Calculated properties

HSE06, with r2SCAN's spin-orbit correction predicts that InAlSeS2 (space group Cc) (wavelength: 193, thickness: 2000, diameter: 80, bias: 5, gap: HSE06, bands: semilocal, electron mobility: 200) (remark: with an input set by hand) has a calculated band gap energy Eg of the photodiode material of 2.72 eV.
r2SCAN gives KLaSe2 (space group R-3m) a r2SCAN Boltzmann-transport lattice thermal conductivity κl along the best-conducting direction at room temperature of 5.17 W/mK.
r2SCAN+rVV10 predicts that CsTmHgS3 (space group Cmcm) has a modulus of rigidity (G) of 21 GPa and an elastic modulus of 51 GPa.
r2SCAN predicts that the (100) surface of Sr2CaLa2Ti3O12 (space group P1) has a specific surface energy of 1.00 J/m2.
Experiment gives In0.5Ga0.5N (alloy, wurtzite, P63mc) a band gap of 1.75 eV (film, 295 K, optical absorption). HSE06 predicts that InGaN2 (space group Pna21) has a calculated band gap Eg of 1.72 eV.
r2SCAN predicts that a (110)-oriented Ag7Te2Br3 surface (space group Cmc21) has a specific surface energy of 0.17 J/m2.
r2SCAN predicts that Sc6GeS5 (space group C2/m) has a lowest principal value of ρe-ph at room temperature from r2SCAN with any correction for spin-orbit interaction of 23.87 uOhm cm.
r2SCAN gives orthorhombic FeTe2 a r2SCAN Boltzmann-transport lattice thermal conductivity κl along the best-conducting direction at room temperature of 19.41 W/mK and a r2SCAN gain in phonon thermal conductivity at room temperature with all elements monoisotopic of 7.4 %.
PBEsol gives Sc5O5N (space group C2/m) a ρ(300 K) of 17.8 uOhm cm.
r2SCAN predicts that Sc2ZrN2 (space group Immm) has a defect-free London length λL of 57 nm, a r2SCAN superconducting coherence length in the clean limit, including any spin-orbit correction of 712 nm, a λ⟨ω²⟩ (r2SCAN, with any SOC correction) of 643 meV² and a logarithmic moment ω_log of the Eliashberg spectral function at the r2SCAN level, after any spin-orbit correction of 32.1 meV.
r2SCAN predicts that Tb2Co3Ge5 (space group Ibam) has a hyperbolic window width ΔE of 0.00 eV, a chroma C* of 2, a L* of 73, a colour coordinate a* of -1, a colour coordinate b* of -1 and a minimum plasma energy over polarizations of 2.54 eV.
PBEsol with the coupling to phonons predicts that CaNbN2 (space group R-3m) has an electronic heat capacity coefficient γel of 7.85 mJ/(mol K²).
PBEsol, with HSE06's band energies predicts that corundum-type In2O3 (space group R-3c) has a μ(m*_DOS/m0)^(3/2) for electrons of 46 cm² V⁻¹ s⁻¹, a weighted hole mobility μ(m*_DOS/me)^(3/2) of 240 cm² V⁻¹ s⁻¹, an in-plane hole mobility (ab plane of a tetragonal, trigonal or hexagonal crystal) of 3 cm² V⁻¹ s⁻¹, an electron mobility μn parallel to c (tetragonal, trigonal or hexagonal symmetry) of 450 cm² V⁻¹ s⁻¹ and a μ_amb of 7.0 cm² V⁻¹ s⁻¹.
r2SCAN gives Ca4InGe4 (space group C2/c) a formation energy per atom of -0.69 eV atom⁻¹.
r2SCANh predicts that Tb2MgTiO6 (space group P21/c) (remark: without LO-TO splitting) has a highest-frequency Γ mode without LO–TO splitting of 716 cm^-1.
r2SCAN+rVV10 gives MgInGaTe4 (space group I-4) a bulk modulus B of 30 GPa.
BSE on r2SCAN predicts that ZnHPO4·H2O (space group P1) has a X-ray linear dichroism (XLD) at the oxygen K edge of 2.42 Mb and a BSE depth of the lowest-energy O K-edge XAS peak below the CBM of -1.0 eV.
r2SCAN predicts that a (110)-oriented cuspidine-type Gd4Ga2O9 surface has a specific surface energy of 1.12 J/m2.
r2SCAN, from the optical spectrum gives AlB2-type MnB2 (space group P6/mmm) an intraband plasma frequency of 2.68 eV.
r2SCAN predicts that Sc5Mo2C7 (space group Imm2) has a ρ of 5.02 g/cm^3, a formation energy ΔEcp relative to the most competing phases of 93 meV per atom, an E_coh of 6.51 eV atom⁻¹ and a D(EF) of 0.29 per eV per atom.
r2SCAN predicts that a (310)-oriented Na2Pt3Al9 surface (space group Cmcm) has a specific surface energy of 1.18 J/m2.
AMSET without the carriers' screening of phonons (r2SCAN's bands fitted to HSE06's, with spin-orbit coupling) gives NaAgGa2O4 (space group P-3m1) (temperature: 900, bands: hse06, carriers: electrons, doping: 19) an electron mobility at 900 K (AMSET) of 10 cm² V⁻¹ s⁻¹, an AMSET-calculated n-type mobility at 900 K along the axis with the second-highest mobility of 9 cm² V⁻¹ s⁻¹, a POP share of the total electron scattering rate at 900 K (pure crystal) of 97 %, an intrinsic electron–polar-phonon scattering rate at 900 K of 332.5 per ps, an electron drift mobility μ computed using AMSET at a carrier density of 10¹⁹ cm⁻³ and 900 K of 9 cm² V⁻¹ s⁻¹ and an AMSET n-type conductivity at 900 K for n = 10¹⁹ cm⁻³ of 14 S/cm.
HSE06, on the structure from r2SCAN+rVV10 predicts that triclinic CaGe2O5 has an ε∞ (HSE06) of 3.40.
r2SCAN gives GaSbO4 (space group Cmmm) a modulus of rigidity (G) of 110 GPa and an elastic modulus of 281 GPa.
r2SCAN predicts that a (021)-oriented Hf4O surface (space group Cmce) has a specific surface energy of 2.15 J/m2.
Boltzmann equation in the hybrid HSE06, with Na's mass set to 2 predicts that Na2ZnGeO4 (space group Pc) (temperature: 300, mass of: Na, mass: 2.0) has a ⟨κl⟩ (300 K, BTE, HSE06, one element assigned a different mass) of 12.03 W/mK, a maximum directional κ_lat at room temperature from the phonon BTE with HSE06 force constants and an artificial mass for one element of 13.08 W/mK, a smallest eigenvalue of κ_lat (HSE06, phonon BTE, T = 300 K, one element's mass altered) of 10.41 W/mK, a κph along the most conductive direction divided by κph along the least conductive at room temperature (Peierls–Boltzmann equation, HSE06, one element's mass artificially changed) of 1.26, an average κL without isotope scattering at room temperature (HSE06 BTE, one element's mass modified) of 12.31 W/mK and a HSE06-BTE average phonon linewidth normalized by frequency at room temperature with mass substitution on one element of 1.87 %.
r2SCAN, for the best-conducting or the mean polarisation predicts that Sm3NiSi2 (space group Pnma) (remark: above a zero of ε1 at 0.34 eV that is too damped to count) has a ħω_p of the lowest plasmon (most conductive polarisation or polarisation average) of 14.27 eV.
Boltzmann equation in r2SCAN predicts that In6MoO12 (space group R-3) has a relative coherence contribution to the lattice thermal conductivity at room temperature (BTE, r2SCAN) of 34.13 %, a lattice thermal conductivity anisotropy κ_max/κ_min at room temperature (r2SCAN) of 1.2, a lattice thermal conductivity along the least conductive direction at room temperature (r2SCAN) of 2.07 W/mK, a r2SCAN average phonon linewidth-to-frequency ratio at room temperature of 5.9 % and a BTE-calculated mean phonon thermal conductivity κph at room temperature using the r²SCAN functional of 2.21 W/mK.
r2SCAN gives a (010)-oriented SrAg2GeSe4 surface (space group I222) a VBM depth below vacuum of 5.35 eV.
r2SCANh gives HgP (space group R-3m) a formation energy per atom of 0.02 eV atom⁻¹.
r2SCAN gives WC-type HfS a cell volume per atom of 17.1 Å³ per atom.
r2SCAN predicts that Sr2MgGe2N2 (space group P21/m) has a formation energy per atom of -0.62 eV atom⁻¹.